DFT results

Formula & Space group & System & Functional & Remark & Result & measured \\
\hline
Ta$_{2}$Mn$_{3}$Ru intermetallic & P6$_{3}$/mmc, no. 194 & j: 0.95, double counting: fixed, bands: pbesol, kelvin: 600 & PBEsol+DMFT at 600 K with J = 0.95 eV and a fixed double counting, paramagnetic & - & DMFT gap in the paramagnetic phase 0.0 eV; m*/m$_{band}$ (DMFT) 3.40; DMFT electronic specific heat coefficient per formula unit 85.2 mJ/(mol K²); maximum single-axis long-lived local moment of the paramagnetic phase from DMFT 1.90 Bohr magnetons; largest single-axis instantaneous local moment from dynamical mean-field theory 2.77 Bohr magnetons & - \\
cubic spinel zinc indate & - & - & G0W0 with the Wannier-Mott model (from r2SCAN) & with the binding by the Wannier-Mott model & calculated G0W0+BSE optical gap 3.15 eV & - \\
ordered Hf$_{0.5}$Zr$_{0.5}$O$_{2}$ & P$\bar{1}$, no. 2 & (1$\bar{1}$1) surface & r2SCAN+rVV10 & - & surface formation energy 1.42 J m-2 & - \\
DyNiGa & Pnma & - & r2SCAN meta-GGA & - & rigidity modulus 26.6 GPa; E 73 GPa & - \\
Ti$_{4}$C$_{2}$O & C2/m, no. 12 & - & r2SCAN meta-GGA & - & rigidity modulus 120 GPa; E 299 GPa & - \\
biphosphammite (ammonium dihydrogen phosphate) & - & - & diffusion Monte Carlo on cohesion (with LDA's fixed nodes, against r2SCAN) & - & ΔE$_{coh}$ (DMC − DFT) 0.02 eV atom⁻¹ & - \\
Fe$_{5}$Ir$_{3}$ intermetallic & Cmmm, no. 65 & (112) surface & r2SCAN meta-GGA & - & workfunction 4.52 eV & - \\
Ca2SeBr2 & P-3m1 & (0001) surface & r2SCAN meta-GGA & - & ionization potential 7.01 eV & - \\
Ba$_{3}$Al$_{5}$ intermetallic & P6$_{3}$/mmc, no. 194 & - & r2SCAN meta-GGA & - & V/N 29.3 Å3/atom & - \\
Cu6Al5 & Cm & - & r2SCAN meta-GGA & - & volumetric mass density 5.97 g/cm3; energy relative to competing phases 125 meV atom⁻¹; cohesive energy per atom 3.87 eV atom⁻¹; DOS at E$_{F}$ 0.25 per eV per atom & - \\
CsCu4S3 & P4/mmm & - & r2SCAN meta-GGA & - & volumetric mass density 5.31 g/cm3; energy relative to competing phases 14 meV atom⁻¹; cohesive energy per atom 3.67 eV atom⁻¹; DOS at E$_{F}$ 0.49 per eV per atom & - \\
NaBeAsO$_{4}$ & I$\bar{4}$, no. 82 & - & r2SCAN meta-GGA & - & net magnetic moment μ 0.00 Bohr magnetons per atom & - \\
Mn2FeCr3O8 & R-3m & - & r2SCAN+U & - & net magnetic moment μ 0.00 Bohr magnetons per atom & MnFe0.5Cr1.5O4 (alloy, spinel, Fd-3m): saturation moment per atom = 0.111 μB \\
Fe2BeSi & I4/mmm & - & r2SCAN meta-GGA & - & net magnetic moment μ 0.00 Bohr magnetons per atom & - \\
Ba3MoO6 & P21/c & (11-3) surface & r2SCAN meta-GGA & - & ionization potential 5.24 eV & - \\
Ga$_{2}$GeO$_{5}$ & P$\bar{1}$, no. 2 & - & r2SCAN+rVV10 & - & net magnetic moment μ 0.00 Bohr magnetons per atom & - \\
ordered Ba$_{0.2}$Sr$_{0.8}$O & C2/m, no. 12 & - & r2SCAN+U & - & volumetric mass density 5.24 g/cm3; energy relative to competing phases 17 meV atom⁻¹ & - \\
zinc orthoborate (Zn$_{3}$(BO$_{3}$)$_{2}$) & C2/c, no. 15 & - & r2SCAN meta-GGA & - & net magnetic moment μ 0.00 Bohr magnetons per atom & - \\
Cu$_{3}$AsSe$_{4}$ & Pmn2$_{1}$, no. 31 & (110) surface & r2SCAN meta-GGA & - & ionization potential 4.92 eV & - \\
Cu3TaTe4 & P-43m & - & the RPA on formation and cohesion (on r2SCAN's orbitals) & - & RPA cohesive energy 3.68 eV atom⁻¹; ΔE$_{f}$^RPA -0.34 eV atom⁻¹ & - \\
GdNi7O12 & Im-3 & - & r2SCAN meta-GGA & - & volumetric mass density 6.87 g/cm3; cohesive energy per atom 4.92 eV atom⁻¹; DOS at E$_{F}$ 0.15 per eV per atom & - \\
actinium bismuth selenide (AcBiSe) & I4/mmm, no. 139 & (001) surface & r2SCAN+rVV10 & - & workfunction 4.49 eV & - \\
titanium molybdenum carbide (Ti$_{3}$MoC$_{4}$) & R$\bar{3}$m, no. 166 & - & r2SCAN meta-GGA & - & net magnetic moment μ 0.00 Bohr magnetons per atom & - \\
β-sodium aluminate & - & - & G₀W₀@r2SCAN & - & calculated E$_{g}$,dir − E$_{g}$ (G0W0, no excitonic effects) 0.06 eV & - \\
ThIrBi intermetallic & F$\bar{4}$3m, no. 216 & - & r2SCAN meta-GGA & - & net magnetic moment μ 0.00 Bohr magnetons per atom & - \\
YPd$_{2}$Al intermetallic & P6$_{3}$/mmc, no. 194 & - & derived from ABINIT (r2SCAN) and from the RPA on formation and cohesion (on r2SCAN's orbitals) & - & absolute difference between the RPA and DFT formation energies 0.031 eV atom⁻¹ & - \\
AgTaF6 & P42/mcm & - & r2SCAN+rVV10 & - & formation enthalpy -2.97 eV atom⁻¹ & - \\
Fe$_{17}$Ni$_{12}$ intermetallic & I$\bar{4}$3m, no. 217 & - & r2SCAN+DMFT at 600 K with a fixed double counting & - & percentage of magnetic-ion-derived states at the poorer edge of the DMFT gap E$_{g}$, reported as 0 if E$_{g}$ is zero or set by a wide band 0.00 %; DMFT average long-lived local moment per Fe atom 1.94 Bohr magnetons & - \\
magnesium molybdenum sulfide (MgMo$_{3}$S$_{4}$) & P$\bar{1}$, no. 2 & (010) surface & r2SCAN meta-GGA & - & ionization potential 4.89 eV & - \\
strontium nitride chloride (Sr$_{2}$NCl) & R$\bar{3}$m, no. 166 & - & r2SCAN meta-GGA & - & bulk modulus B$_{0}$ 53 GPa & - \\
ordered ZnSnSb$_{0.5}$As$_{1.5}$ & C2, no. 5 & - & r2SCAN+rVV10 & - & volumetric mass density 5.61 g/cm3; energy relative to competing phases 14 meV atom⁻¹; cohesive energy per atom 2.96 eV atom⁻¹ & - \\
ReTeS & F$\bar{4}$3m, no. 216 & - & r2SCAN+rVV10 & - & V/N 21.3 Å3/atom & volume = 21.11 Å³/atom (296 K, diffraction) \\